* spinel Sn3N4: r2SCAN0 calculated minimum direct band gap 2.90 eV; vs observed: band gap 1.55 eV (γ, spinel)
* Ag7PbP3S12 (space group P21/c), on the r2SCAN structure: HSE (remark: it relaxed far from the starting structure) calculated minimum direct band gap 2.66 eV
* orthorhombic Rh2S3 (space group #60), r2SCAN-optimized structure: r2SCANh calculated minimum direct band gap 1.04 eV; vs observed: band gap 0.8 eV (orthorhombic, thermal gap)
* tetragonal Ba4Ga4SnSe12 (space group #114), using the r2SCAN-rVV10 relaxed structure: HISS calculated minimum direct band gap 2.82 eV; vs observed: band gap 2.16 eV (tetragonal)
* tetragonal HgCl (space group #139), using the r2SCAN-rVV10 relaxed structure: G0W0 from HSE06 calculated minimum direct band gap 4.77 eV
* monoclinic Cs2Hg3I8 (space group #8): HSEsol calculated minimum direct band gap 2.67 eV
* monoclinic Ba2GaSe4 (space group #14): rev-vdW-DF2 calculated minimum direct band gap 0.93 eV; vs observed: band gap 1.63 eV (UV/vis/NIR diffuse reflectance)
* tetragonal YbVO4 (space group #141): HSE calculated minimum direct band gap 4.51 eV; vs observed: optical gap 3.79 eV (at an unstated temperature, by optical absorption, on a single crystal)